- Ca2AlNbO6 [P21/c]: PBE+D3 electronic dielectric constant 4.58
- Sr(NO3)2 [No. 205], with r2SCAN cell and atomic positions: r2SCAN with independent particles and r2SCAN's gap electronic dielectric constant 2.94 [measured: electronic permittivity 2.46]
- cristobalite-type BPO4: RPBE electronic dielectric constant 2.57 [measured: electronic permittivity 2.7 (tetragonal I-4, single crystal, in the basal plane, 300 K, FTIR reflectivity)]
- Ba3V4O13 [No. 15]: HSE06+D3 electronic dielectric constant 3.22
- CdO [Fm-3m]: r2SCAN0 electronic dielectric constant 4.71 [measured: electronic permittivity 6.2 (rock salt)]
- perovskite KCoF3 [No. 221], after r2SCAN+rVV10 structural relaxation: PBEsol+U (remark: on the structure from r²SCAN+rVV10) electronic dielectric constant 2.57 [measured: electronic permittivity 2.18 (infrared reflectivity fit)]
- huanzalaite (MgWO4): r2SCAN0 electronic dielectric constant 3.77
- orthorhombic CsPbBr3: r2SCAN+D3 electronic dielectric constant 4.06
- lithiophilite (LiMnPO4): revPBE electronic dielectric constant 3.18
- BaTi5O11 [P21/c]: GGA-PBE electronic dielectric constant 5.87
- chalcopyrite CdSnP2 [No. 122]: HSEsol electronic dielectric constant 9.85 [measured: electronic permittivity 10 (chalcopyrite, 300 K, unpolarized, infrared)]
- magnesite (MgCO3): r2SCAN+D3 electronic dielectric constant 2.67